{"formula": "(112̄0) Al₄Pt₂Ti surface", "sg": "R3̄m", "case": "t_film = 10.7 Å", "xc": "HSE12s", "calculated VBM–CBM gap [eV]": 0.00}
{"formula": "MgS₄Zn₃", "sg": "I4̄2m", "case": "In-for-Mg substitution (InMg), 1/4 substitution", "xc": "r2SCAN", "lattice constant a [Å]": 5.493, "c-axis lattice parameter [Å]": 10.97, "average bond length at the dopant site (4 nearest neighbors) [Å]": 2.615, "ΔV/V (per-atom volumes) [%]": 2.038}
{"formula": "AlCOY", "sg": "P6₃mc", "case": "N-for-C substitution (NC), 1/8 substitution", "xc": "PBEsol", "substitution energy E_sub [eV]": -1.46}
{"formula": "Zr3NiCu2Al3", "sg": "P31m", "case": "Ag substituting for Cu, 1 in 6", "xc": "mBEEF", "N(E) within ~0.4 eV of EF [states/eV per atom]": 0.553}
{"formula": "(112̄0) AuBiPdSn surface", "sg": "P3m1", "case": "t_film = 4.3 Å", "xc": "SCAN+rVV10", "work function φ [eV]": 4.17}
{"formula": "(112̄0) PbSnTe₂ surface", "sg": "R3̄m", "case": "t_film = 4.5 Å", "xc": "SCAN", "remark": "doubtful: it includes the strain energy of another functional's geometry", "E_surf [J/m^2]": 0.21}
{"formula": "Au₂CsRbS₄", "sg": "P4/m", "xc": "LDA", "remark": "doubtful: it includes the strain energy of another functional's geometry", "RbAuS₂–CsAuS₂ mixing energy (P4/mbm endmembers as reference) [meV per atom]": 1.439}
{"formula": "Ti2NiPd3Si2Ge2", "sg": "C2", "xc": "r2SCAN", "density [g/cm3]": 7.393, "average nearest-neighbor distance [Å]": 2.403, "lattice constant a [Å]": 5.373, "b-axis lattice constant [Å]": 10.55, "c-axis lattice parameter [Å]": 5.363, "interaxial angle β in the conventional cell [degrees]": 94.20}
{"formula": "(100) GeTaY surface", "sg": "P4/nmm", "case": "t_film = 6.0 Å", "xc": "LDA", "N(E) within ~0.2 eV of EF [states/eV per atom]": 1.222}
{"formula": "SeTi₂", "sg": "C2/m", "xc": "HISS", "N(E) within ~0.4 eV of EF [states/eV per atom]": 0.451}
{"formula": "Bi₂Se₂Te", "sg": "R3m", "case": "ultrathin sheet, 3 ML", "measured": "bulk Bi2Se2Te (alloy, R-3m): band gap = 0.25 eV (ARPES at 10-80 K)", "xc": "GW (G0W0@PBEsol)", "calculated VBM–CBM gap [eV]": 0.38}
{"formula": "As₇Pb₂Sb₇Y₁₂", "sg": "R3̄", "case": "two widely spaced dopants", "xc": "HSE06", "N(E) within ~0.4 eV of EF [states/eV per atom]": 0.257}